According to rev-vdW-DF2, SnP2Se6 (R3) has a density ρ of 4.68 g/cm³ and an energy relative to the most stable decomposition products of 6 meV per atom. At the r2SCAN+rVV10 level, monoclinic Ba3Zn2As4 (C2/m) shows a calculated band gap of 0.00 eV. At the DFT-HSE06 level, LuO(OH) (P21/m) shows a volume per atom of 10.5 Å3/atom. According to r2SCAN+U, monoclinic Co2O(AsO4) (C2/c) has a maximum atomic magnetic moment μ_max of 2.92 μ_B, a saturation magnetization of 0.00 T and an energy gain of the FM state over the most stable alternative spin configuration of -103.6 meV per magnetic atom. According to DFT-r2SCAN, cubic Pa3HfS4 (Pm-3m) has a volume per atom of 19.9 Å3/atom. According to DFT-PBE, β-magnesium silicide has a compression modulus of 54 GPa. Experiment gives it a bulk modulus of 57 GPa. At the r2SCAN+U level, LiMnO2 (Imma) shows a current spin polarization along the optimal direction of 0.0 %, a maximal altermagnetic spin-splitting energy of 0.00 eV, an average altermagnetic spin splitting of 0.000 eV and an altermagnetic (AM) stabilisation energy ΔE = min(E_non-AM) − min(EAM) of -42.1 meV per magnetic atom. At the DFT-HSE06 level, tetragonal BaSe3 (barium triselenide) (P-42_1m) shows a calculated smallest valence-to-conduction band separation at the same k-point of 1.99 eV. In experiments on it, the smallest direct gap is 1.7 eV (powder, optical absorption edge). According to DFT-r2SCAN, RbCo(CN)2 (Amm2) has a ΔHf of -0.17 eV per atom. According to DFT-r2SCAN, monoclinic Ba(IO3)2 (barium iodate) (C2/c) has a net magnetization of 0.00 Bohr magnetons per atom. According to DFT-r2SCAN, Na(BH4)2 (P-3m1) has a density ρ of 0.88 g/cm³, a cohesive energy of 2.87 eV per atom and a total DOS at the Fermi energy of 0.09 per eV per atom. According to DFT-r2SCAN, rhombohedral RbNb(BO3)2 (R-3m) has a net magnetization of 0.00 Bohr magnetons per atom. At the r2SCAN+U level, monoclinic Ba2FeO4 (P2_1/c) shows a ΔHf of -2.41 eV per atom. According to r2SCAN+U, rhombohedral Cs2NiPdF6 (R-3m) has a net magnetization of 0.20 Bohr magnetons per atom. At the DD-r2SCANH with spin-orbit coupling level, tetragonal Cs2CaHfTe4 (I-42m) shows a minimum direct energy gap less the fundamental gap with the dielectric-dependent hybrid DD-r²SCANH of 0.00 eV. At the DFT-PBE level, trigonal CsBe2F5 (P321) shows a net magnetization of 0.00 Bohr magnetons per atom. According to r2SCAN+rVV10, orthorhombic Na2CaZn3As4 (Imm2) has a ΔHf of -0.63 eV per atom. According to DFT-r2SCAN, tetragonal LiZr2Tl (P4/mmm) has a ΔHf of -0.05 eV per atom. At the r2SCAN+rVV10 level, orthorhombic K2NaYBi2 (Ibam) shows a ΔHf of -0.73 eV per atom. At the r2SCANh level, CuGaGeS4 (I-4) shows a ΔHf of -0.61 eV per atom. According to r2SCAN+rVV10, rhombohedral Pb2CrOsO6 (R-3) has a maximum atomic magnetic moment μ_max of 2.25 μ_B, a saturation magnetization of 0.00 T and an energy gain of the FM state over the most stable alternative spin configuration of -229 meV per magnetic atom. According to DFT-HSE06, cubic TlCuS (P2_13) has a calculated band gap of 1.79 eV. According to r2SCAN+rVV10, Fr2IBr5 (Cm) has a volume per atom of 41.4 Å3/atom. According to DFT-r2SCAN, hexagonal LuTa3B8 (P6/mmm) has a density ρ of 11.72 g/cm³, a cohesive energy of 7.26 eV per atom and a total DOS at the Fermi energy of 0.20 per eV per atom.